First-principles data

Experiment gives Pd3Fe (Pm-3m) a C11 of 206 GPa (L12 ordered (Cu3Au type), 80 K) and a C44 of 90 GPa (L12 ordered (Cu3Au type), 80 K).
Task: estimate the SevenNet-l3i5 (machine-learned potential) result for L12 Pd3Fe.
Answer: modulus of rigidity (Hill average) 70.26 GPa, Hill Young's modulus EH 187.2 GPa, elastic stiffness coefficient c11 255.3 GPa, elastic stiffness coefficient c12 152.1 GPa, elastic stiffness coefficient c44 86.37 GPa and isotropic Poisson ratio (VRH) 0.333

Task: estimate the PBE+D3(BJ) result for Ge2S3Se [P3m1, no. 156] (remark: doubtful: the cell is unstable against strain in DFT).
Answer: modulus of rigidity (Hill average) 8.69 GPa, Hill Young's modulus EH 24.34 GPa, elastic stiffness coefficient c11 102.8 GPa, elastic stiffness coefficient c12 79.26 GPa, elastic stiffness coefficient c13 14.73 GPa and elastic stiffness coefficient c33 35.11 GPa